| Compound | Symmetry | Case | Functional | Remark | Result | measured |
|---|---|---|---|---|---|---|
| ScAl3O6 | R3 | - | PBEsol | - | calculated band gap E_g 5.1 eV | - |
| GaSnN2 | R-3m | pressurized to 7.5 GPa | r2SCAN+rVV10 | - | volume per atom 11 Å3/atom | - |
| Ti2N2O | Cmc2_1 | +2% uniaxial strain parallel to [100] | PBE | doubtful | directionally averaged hole effective mass (harmonic mean) 1.887 m0 | - |
| 21R-carborundum | R3m | (0001) plane strained biaxially by -1.6% | GFN1-xTB (tight binding) | - | directionally averaged hole effective mass (harmonic mean) 1.078 m0 | unstrained SiC (4H, P63mc): hole mass 1 m_e (300 K) |
| BaO2 (barium dioxide) | Cmcm | - | PBEsol | without LO-TO splitting | highest optical phonon frequency at Γ 891 cm-1 | BaO2 (I4/mmm): highest zone-centre phonon 843 cm⁻¹ (powder, Raman) |
| fcc calcium metal | - | -2% uniaxial strain parallel to [001] | MEAM (force field) | - | volume per atom 43 Å3/atom | unstrained Ca (Fm-3m): volume 43.63 Å³/atom (299 K, diffraction) |
| GeNbCSn | Pmm2 | - | MACE-MPA-0 (machine-learned potential) | doubtful: it relaxed to a cell whose proportions differ from the given one's by over 8% | formation energy per atom 0.4 eV/atom | - |
| ZrSeTe | - | sheet | PET-MAD-S 1.6 (machine-learned potential) | - | formation energy per atom -1.2 eV/atom | - |